DFT results

Crystal & Symmetry & Case & Functional & Result & experiment \\
\hline
monoclinic PdCu$_4$ & C2/m & - & r²SCAN & mean atomic volume 12.2 A^3/atom & PdCu4 (P42/m): volume = 12.44 Å³/atom (diffraction) \\
orthorhombic GaAlS$_3$ & Cmc2$_1$ & sheet, 1-layer & r²SCAN & calculated smallest direct gap 3.522 eV & - \\